First-principles data

chalcopyrite copper gallium disulfide (No. 122) by RPBE (remark: the highest polar mode's) → frequency of the q = 0 transverse optical mode 326 1/cm
α-manganese sulphate by revTPSS → a 5.298 Å, cell parameter along the b axis 8.121 Å, unit-cell edge length c 6.840 Å; vs experimental value: a = 5.267, b = 8.046, c = 6.848 Å (diffraction, on the paper's own axes)
Ba2ZrS4 (I4/mmm) by LAK → computed Eg^dir 1.38 eV
thallous sulfide (Tl2S) (No. 146) by HSE06 (remark: it relaxed far from the starting structure) → a 12.440 Å, unit-cell edge length c 20.648 Å; vs experimental value: a = 12.12, c = 18.175 Å (carlinite)
cubic thallium manganese trichloride by r2SCAN+U+rVV10 → site-resolved spin magnetic moment of Mn 4.42 μB; vs experimental value: TlMnCl3 (phase not stated): ordered moment = 4.7 μB (for Mn, 4.2 K, neutron diffraction)
lithium fluoride (LiF) by r2SCAN+D4 → static relative permittivity 8; vs experimental value: static permittivity = 9 (298 K)
ottemannite ditin trisulfide by optB88-vdW → cell volume per atom 24 Å3/atom; vs experimental value: volume = 23.34 Å³/atom (diffraction)
wurtzite-derived Zn2PN3 by revTPSS → cell volume per atom 11 Å3/atom
beryl (Be3Al2Si6O18) by optB86b-vdW → polycrystalline shear modulus G 72.4 GPa, polycrystalline elastic modulus E 191 GPa, isotropic transverse contraction ratio 0.317, C11 290 GPa, C12 125 GPa, C13 117 GPa; vs experimental value: shear modulus = 79.2 GPa (beryl, single crystal, 298 K), Poisson's ratio = 0.306 (beryl, single crystal, 298 K, sample of density 2.724 g/cm3, Hill average from single-crystal elastic constants, ultrasonic pulse), C11 = 280 GPa (beryl, single crystal, adiabatic), C12 = 128.9 GPa (hexagonal, single crystal, 298 K), C13 = 118.5 GPa (hexagonal, single crystal, 298 K)
delafossite copper indium oxide by PBE0 → E_form -1.2 eV/atom
alpha-sodium iridate by B3LYP (remark: the highest polar mode's) → frequency of the q = 0 transverse optical mode 548 1/cm
gahnite (zinc aluminate) by PBE → cell volume per atom 10 Å3/atom; vs experimental value: volume = 9.44 Å³/atom (diffraction)
gamma titanium monoaluminide by r2SCAN+D3 → incompressibility 126 GPa; vs experimental value: TiAl (γ, P4/mmm): bulk modulus = 111 GPa
rhombohedral lanthanum aluminum oxide by vdW-DF3-opt2 → a 5.373 Å, unit-cell edge length c 13.105 Å; vs experimental value: a = 3.792 Å (pseudocubic, 298 K, pseudocubic cell)
V2C (Pbcn) by B3LYP → cell volume per atom 11 Å3/atom; vs experimental value: volume = 10.99 Å³/atom (diffraction)
tetragonal strontium molybdate(VI) by LDA (remark: of the electrons alone, at long wavelengths) → refractive index (RI) 1.97, optical birefringence 0.0122; vs experimental value: refractive index = 1.91 (at 589 nm)